Computed values

We ran DFT (LDA) on a bismuth substitutional on lead in a sheet of PbI₂ (1 out of 12) (remark: doubtful) and found that its cell spin magnetic moment is 0.500 μ_B and its maximum site-projected spin moment is 0.109 μ_B.
When tetragonal TiCrN₂ in #123 is calculated with PET-OMat-S (machine-learned potential), the frequency of the lowest Γ-point optical mode (negative values denote imaginary frequencies) is 82.70 cm-1.
We ran DFT-PBEsol on cubic Ta₁₂SnGeSi₂ in #202 and found that its N(E) within ~0.4 eV of EF is 0.938 states/eV per atom and its mixing enthalpy with respect to Pm-3 Ta₆GeSi and Pm-3 Ta₆SnSi is -7.745 meV per atom.
When a selenium substitutional on chlorine in monoclinic Na₂HCl in #12 (biaxially strained by +0.5% in the (10-10) plane ({211} in cubic notation), substituted fraction 1/9) is calculated with DFT-PBEsol, the cell spin magnetic moment is 1 μ_B and the maximum site-projected spin moment is 0.328 μ_B.
We ran PBE+D3(BJ) on melonite (NiTe₂) and found that its a is 3.837 Å and its c-axis length is 5.121 Å. Experiment gives NiTe2 (P-3m1) a = 3.855, c = 5.267 Å (295 K, powder X-ray diffraction).
We ran PBEsol+D3 on the (110) surface of rock-salt MgSe in Fm-3m (9.7 Å film) and found that its E_surf is 1.1 J/m^2.
When a nitrogen substitutional on oxygen in tetragonal ZrO₂ in #137 (12.5% N-doped) is calculated with DFT (LDA), the cell spin magnetic moment is 1 μ_B and the maximum site-projected spin moment is 0.824 μ_B.
When KTaO3 in Pm-3m is calculated with DFT-PBE, the a is 4.029 Å, the mass per unit volume is 6.808 g cm⁻³, the mean NN distance is 2.181 Å and the mean bond length at the Ta site for 6-fold coordination is 2.014 Å. Experimentally, KTaO3 (Pm-3m) has a = 3.989 Å (perovskite, cubic or pseudocubic cell) and a density of 7.015 g/cm³ (cubic, single crystal).
When a hexagonal Ta₂NbN₃(10-10) slab in #189 (13.5 Å thick layer) is calculated with DFT-PBEsol, the N(E) within ~0.2 eV of EF is 0.397 states/eV per atom.
When a gallium substitutional on magnesium in orthorhombic MgAl₃ in #65 (1 out of 8) is calculated with DFT-PBEsol (remark: doubtful), the substitution energy E_sub is -0.1 eV.
We ran PBE+D3 on the (11-20) surface of TlAlPAs in P3m1 (10.3 Å film) and found that its computed energy gap is 0.6 eV.
We ran DFT-PBE on a tetragonal ZrCuSiAs(100) slab in #129 (7.3 Å thick layer) (remark: doubtful: it includes the strain energy of another functional's geometry) and found that its E_surf is 1.6 J/m^2.